Simulation summary

Task: estimate the r2SCAN result for Gd2Si4CN6 (space group P2_1/c).
Answer: mean atomic volume 12 Å³ per atom

Task: estimate the r2SCAN result for Zn2SiO4 (space group I-42d).
Answer: mean atomic volume 11 Å³ per atom
Experimentally, Zn2SiO4 (R-3) has a volume of 12.52 Å³/atom (diffraction).

Q: What does r2SCAN give for SnTe5 (space group P2/m)?
A: The mean atomic volume is 33 Å³ per atom.

Task: estimate the r2SCAN+rVV10 result for ZnBe3Te4 (space group I-42m).
Answer: mean atomic volume 24 Å³ per atom

Task: estimate the r2SCAN+rVV10 result for LiGe (space group I4_1/a).
Answer: mean atomic volume 17 Å³ per atom
Measurements on it find a volume of 17.23 Å³/atom (293 K, diffraction).

Q: What does r2SCAN give for Hf8Ti15TaO48 (space group Cm)?
A: The mean atomic volume is 12 Å³ per atom.

Task: estimate the r2SCAN+rVV10 result for Sc3PdAl3Si2 (space group P-62m).
Answer: mean atomic volume 17 Å³ per atom

Task: estimate the r2SCAN+rVV10 result for ReSb7As24Te48 (space group Cm).
Answer: mean atomic volume 31 Å³ per atom

Task: estimate the r2SCAN result for SrO2 (space group Immm).
Answer: mean atomic volume 15 Å³ per atom
When SrO2 (I4/mmm) is measured, the volume is 13.76 Å³/atom (diffraction).

Task: estimate the r2SCAN result for β-NbH.
Answer: mean atomic volume 10 Å³ per atom

Task: estimate the r2SCAN result for G-phase Zr6Co16Ge7.
Answer: mean atomic volume 13 Å³ per atom

Task: estimate the r2SCAN+rVV10 result for Cu3BSe4 (space group I-42m).
Answer: mean atomic volume 18 Å³ per atom

Q: What does r2SCAN give for RbBi4Se7 (space group C2/m)?
A: The mean atomic volume is 34 Å³ per atom.

Q: What does r2SCAN give for GaIrO4 (space group Cmmm)?
A: The mean atomic volume is 10 Å³ per atom.

Task: estimate the r2SCAN result for elpasolite Cs2NaGdBr6.
Answer: mean atomic volume 37 Å³ per atom

Q: What does r2SCAN give for Cr3Pd13 (space group Amm2)?
A: The mean atomic volume is 15 Å³ per atom.